Calculated properties

crystal & space group & measured & functional & bulk modulus B_0 [GPa] \\
\hline
Li4Mg3Bi & Im-3m, cubic & - & PBE & 28 \\
B4SbAs3 & P-43m, cubic & - & AM05 & 128 \\
TaTiCo6Al4 & Pmm2, orthorhombic & - & MACE-MPA-0 (machine-learned potential) & 193 \\
Sn3Ge6Se2S4Te3 & Cm, monoclinic & - & PET-OMAD-S (machine-learned potential) & 39 \\
ordered Si0.5Sn0.25Ge0.25 & P31m, trigonal & - & PBEsol & 71 \\
ordered Ge1.5Sn0.5SiN4 & C2, monoclinic & - & MACE-MPA-0 (machine-learned potential) & 185 \\
W2Mo2S7Se & Pm & - & PET-OMAD-S+D3(BJ) (machine-learned potential) & 80 \\
La3ThZn2 & Fmm2, orthorhombic & - & PBEsol & 51 \\
In3GaP2Sb2 & Fmm2 & - & SevenNet-l3i5 (machine-learned potential) & 47 \\
K2NiO2 & I4/mmm, tetragonal & - & PBE & 28 \\
Al2Ga2PBi2Sb & C2 & - & PET-MAD-S 1.6 (machine-learned potential) & 52 \\
Bi4Se3SI4 & Pm, monoclinic & - & LDA & 25 \\
TaWCN & Pmm2 & - & PET-OMAD-S (machine-learned potential) & 342 \\
TaNb3P4 & C2 & - & PET-OMAD-S (machine-learned potential) & 183 \\
Na2LaLuO4 & I-4m2, tetragonal & - & MACE-MPA-0 (machine-learned potential) & 93 \\
HfGeSn2O8 & Immm & - & MACE-MPA-0 (machine-learned potential) & 177 \\
In6As5P & Cm, monoclinic & - & PBE & 50 \\
ordered SnMo0.5W0.5O5 & Pm, monoclinic & - & PET-OMAD-S (machine-learned potential) & 28 \\
ordered Ba0.5Sr0.5ZrO3 & Fm-3m, cubic & - & SevenNet-0 (machine-learned potential) & 155 \\
ordered In0.25Ga0.75P0.5Sb0.5 & Fmm2, orthorhombic & - & PET-MAD-S 1.6 (machine-learned potential) & 58 \\
Pb3SnSeTe3 & P4/mmm, tetragonal & - & SevenNet-0 (machine-learned potential) & 40 \\
ordered PbS0.5Se0.25Te0.25 & C2/m, monoclinic & - & PET-OMat-S (machine-learned potential) & 47 \\
NiPdGeSi & Pm, monoclinic & - & PET-OMat-S (machine-learned potential) & 136 \\
Li3Al2GaO6 & C2/m, monoclinic & - & PBEsol & 144 \\
ZrSiN2O & Cc, monoclinic & - & MACE-MPA-0+D3(BJ) (machine-learned potential) & 119 \\
PtPdNi2SiGe3 & Pm, monoclinic & - & MACE-MPA-0 (machine-learned potential) & 129 \\
rock-salt scandium nitride & - & bulk modulus = 221 GPa (powder, synchrotron XRD in a diamond anvil cell to 53.9 GPa) & r2SCAN & 214 \\
fcc indium & - & In (I4/mmm): bulk modulus = 41.1 GPa (300 K) & PBE & 34 \\
In3PAs2 & C2221, orthorhombic & - & PBEsol & 60 \\
TiSiC2 & P63mc & - & PBEsol & 187 \\
BeTiNi2 & P4/mmm & - & PET-OMat-S (machine-learned potential) & 163 \\
ordered Mg0.4Zn0.6O & R3m, rhombohedral & - & MACE-MPA-0 (machine-learned potential) & 124 \\